PtMn₃ (#221) (spins up-up-down) was studied in TM (remark: doubtful), where its relative total energy (ferromagnetic start = 0) equals -291.5 meV per Mn atom. When C22H12S4 (P-1) is measured, the volume is 10.92 Å³/atom (93 K, diffraction). C22H12S4 (P-1) was studied in LDA (remark: doubtful: the cell isn't fully relaxed), where its atomic volume equals 10.0 Å^3/atom. La2OSeF2 (R-3m) was studied in HSE06, where its calculated Eg (direct) equals 4.045 eV. Within PET-OMat-S (machine-learned potential), CuAlSTe (I212121) is found to have a formation energy of -0.52 eV/atom. ordered Ta₀.₂₅Nb₀.₇₅As₀.₅Sb₀.₅ (#8) was studied in LDA (remark: doubtful: it includes the strain energy of another functional's geometry), where its formation energy equals -0.38 eV/atom. monoclinic AlNbO4 (C2/m) (-1.6% uniaxial strain along [010]) was studied in GGA-PBEsol, where its directional harmonic mean hole mass ⟨1/mh*⟩⁻¹ equals 2.768 mₑ, its energy difference ΔE with respect to the unstrained lattice equals 2.825 meV per atom and its applied uniaxial stress (σ > 0 for tension) equals -4.609 GPa. Within GGA-PBEsol, Fe₃OsTa₄ (#123) is found to have a compression modulus of 252 GPa. Mg₆S₃Se₂Te (#160) was studied in MACE-MPA-0 (machine-learned potential), where its formation energy equals -1.25 eV/atom. Within MACE-MPA-0 (machine-learned potential), AlSrB₂O₆ (#148) is found to have a single-crystal elastic constant C44 of 26.25 GPa, a Poisson's ratio νH in the Hill approximation of 0.331, a longitudinal wave speed cL in a polycrystal of 6.591 km s⁻¹, a transverse wave speed cT in a polycrystalline solid of 3.314 km s⁻¹ and a Debye temperature derived from elastic moduli of 490.7 K. In experiments on SrCl2 (cubic, Fm-3m), the formation enthalpy is -828.9 kJ/mol, or -2.864 eV/atom (298 K). Within r2SCAN+D3(BJ), strontium chloride (SrCl₂) (#164) is found to have a formation energy of -2.81 eV/atom. GaIrTiSr (#216) was studied in SCAN, where its calculated Eg (direct) equals 1.056 eV. Within MACE-MPA-0 (machine-learned potential), Pt₆Sc₂B (#225) is found to have a lowest optical-branch frequency at the BZ center (negative for an imaginary mode) of 70.14 cm-1. AsSeF (#4) was studied in r2SCAN+D3(BJ), where its formation energy equals -1.00 eV/atom. Fe4Pt4Ni (I4/mmm) (at 16 GPa) was studied in GGA-PBEsol, where its total magnetic moment per atom equals 1.39 μB per atom. Within r²SCAN, CoPtFeMn (#44) (-2.4% uniaxial strain along [100]) is found to have a total magnetic moment per atom of 0.00 μB per atom. Within HSE06, PdSc₂Si₂ (#12) (-1.2% uniaxial strain along [001]) is found to have a calculated energy band gap of 0.00 eV. TiMnCo4 (F-43m) (+1.5% biaxial strain in the (001) plane) was studied in AM05, where its density of electronic states g(E) within roughly 0.2 eV on either side of the Fermi level equals 1.183 states/eV per atom, its spin polarization around the Fermi energy equals -42.48 % and its largest atomic spin magnetic moment equals 3.219 Bohr magnetons. CdFe2O4 (Imma) was studied in HSE06, where its total magnetic moment per atom equals 0.00 μB per atom. Hf₂CN₄ (#164) (+3% biaxial strain in the (0001) plane) was studied in HSE06, where its strain component in the direction normal to (0001) equals -1.934 %. Within PET-OMat-S (machine-learned potential), NiRuTiSi₃ (#160) is found to have a Hill-averaged shear modulus GH of 44.89 GPa, a polycrystalline Young's modulus (Hill) of 123.1 GPa, a single-crystal elastic constant C11 of 195.8 GPa, a single-crystal elastic constant C12 of 136.1 GPa, a single-crystal elastic constant C13 of 130.7 GPa and a single-crystal elastic constant C33 of 261.3 GPa. NiPt₈ (#139) was studied in GGA-PBEsol, where its lattice parameter a equals 8.232 Å, its c-axis lattice parameter equals 3.876 Å, its crystal density equals 20.48 g/cm3 and its mean nearest-neighbour distance equals 2.698 Å. Within PET-OMAD-S (machine-learned potential), Sr4Zn (I4/mmm) (remark: without LO-TO splitting) is found to have a highest Γ-point phonon frequency of 113 cm-1. SnSrSe₂ (#26) was studied in WC, where its formation energy equals -1.26 eV/atom. Within LDA, InNi₅As (#123) (remark: doubtful: it includes the strain energy of another functional's geometry) is found to have a formation energy of -0.20 eV/atom. Nb₂Ta₂Ti₂C₃ (#12) was studied in WC, where its density of electronic states g(E) within roughly 0.2 eV on either side of the Fermi level equals 0.542 states/eV per atom. Cd3Mg2Te5 (R3m) (+0.8% biaxial strain in the (0001) plane) was studied in GGA-PBEsol, where its directional harmonic mean hole mass ⟨1/mh*⟩⁻¹ equals 0.249 mₑ, its energy difference ΔE with respect to the unstrained lattice equals 0.811 meV per atom and its mean in-plane normal stress in the tension-positive convention equals 0.539 GPa. Cs2PbF2Br4 (C2/m) was studied in SevenNet-0+D3(BJ) (machine-learned potential) (remark: doubtful: it relaxed to a cell whose proportions differ from the given one's by over 8%), where its lowest optical-branch frequency at the BZ center (negative for an imaginary mode) equals -28.29 cm-1. Within HSE06, ordered In₀.₂₅Ga₀.₇₅P₀.₅As₀.₅ (#160) (at 8 GPa) (remark: doubtful: the cell isn't fully relaxed) is found to have a calculated Eg (direct) of 1.390 eV. Bi₂Ca₂Sr₂Se (#139) (at 4 GPa) was studied in WC, where its atomic volume equals 31.6 Å^3/atom. Within GGA-PBEsol, Ni₂TiSi₆ (#71) (-2% biaxial strain in the (010) plane) is found to have a density of electronic states g(E) within roughly 0.2 eV on either side of the Fermi level of 0.392 states/eV per atom, an energy difference ΔE with respect to the unstrained lattice of 7.600 meV per atom and a mean in-plane normal stress in the tension-positive convention of -4.700 GPa. ordered Ga₀.₆₂₅Al₀.₃₇₅Se₀.₈₇₅S₀.₁₂₅ (#156) (+4.5% shear strain between [11-20] and [0001]) was studied in rev-vdW-DF2, where its directional harmonic mean hole mass ⟨1/mh*⟩⁻¹ equals 0.342 mₑ, its energy difference ΔE with respect to the unstrained lattice equals 1.270 meV per atom and its σ_shear equals 0.320 GPa. AlPt₄ (#87) was studied in HSE06, where its calculated energy band gap equals 0.00 eV.